| formula | space group | case | functional | remark | result | observed |
|---|---|---|---|---|---|---|
| Mn2IrCo2PdGa2 | P-4m2 | +2.4% biaxial strain in the (001) plane | DFT-r2SCAN | - | theoretical E$_{gap}$ 0.0 eV | - |
| tetragonal CrHfN | P4/nmm | - | DFT-r2SCAN | - | atomic volume 12 Å3/atom | - |
| KRbH2I4 | #97 | - | SevenNet-l3i5+D3(BJ) (machine-learned potential) | - | atomic volume 35 Å3/atom | - |
| tetragonal Br$_4$Rb$_2$S | I4/mmm | - | MACE-MPA-0+D3(BJ) (machine-learned potential) | - | elastic tensor component C$_{44}$ 7.21 GPa; Poisson's ratio from the Hill-averaged bulk and shear moduli 0.243; aggregate compressional wave velocity V$_P$ 2.651 km s⁻¹; speed of sound (shear waves, polycrystal) 1.544 km s⁻¹; θ$_D$^el 152.4 K | - |
| rhombohedral Co$_6$Ta$_7$ | R$\bar{3}$m | under 1.5 GPa pressure | DFT-r2SCAN | - | unit cell dimension a 4.925 angstrom; c lattice constant 25.99 angstrom; calculated density 14.79 g/cm3; avg. NN distance r$_{NN}$ 2.534 angstrom; shortest Co–neighbor distance in the first coordination shell 2.405 angstrom; longest Co–neighbour distance in the first coordination sphere 3.000 angstrom | - |
| AuSnSb | P213 | - | DFT-r2SCAN | - | atomic volume 25 Å3/atom | - |
| orthorhombic LaMn$_2$NSi$_2$ | Cmmm | uniaxial ε_[100] = +1%, ε$_⊥$ = 0 | DFT-r2SCAN | - | magnetization M 0.0 μ_B/atom | - |
| PdAu2 | C2/m | - | DFT-PBEsol | - | D(E) averaged from about 0.2 eV below to about 0.2 eV above E$_F$ 0.372 states/eV per atom | - |
| VBr3 | C2/m | on the lattice of VCl3 | DFT (LDA) | - | magnetization M 0.5 μ_B/atom | - |
| shcherbinaite (O$_5$V$_2$) | - | +1.5% shear deformation between [010] and [001] | revPBE0 | - | theoretical E$_{gap}$ 4.0 eV | unstrained O5V2 (Pmmn): optical gap = 2.31 eV (powder, diffuse reflectance) |
| orthorhombic Cs$_2$HfK$_2$Se$_4$ | C222 | - | SCAN | - | atomic volume 48 Å3/atom | - |
| cubic AlHfPt$_2$ | Fm$\bar{3}$m | - | PET-OMAD-S (machine-learned potential) | doubtful: the cell is unstable against strain in DFT | elastic tensor component C$_{11}$ 196.8 GPa; elastic tensor component C$_{12}$ 178.4 GPa; elastic tensor component C$_{44}$ -291.3 GPa | - |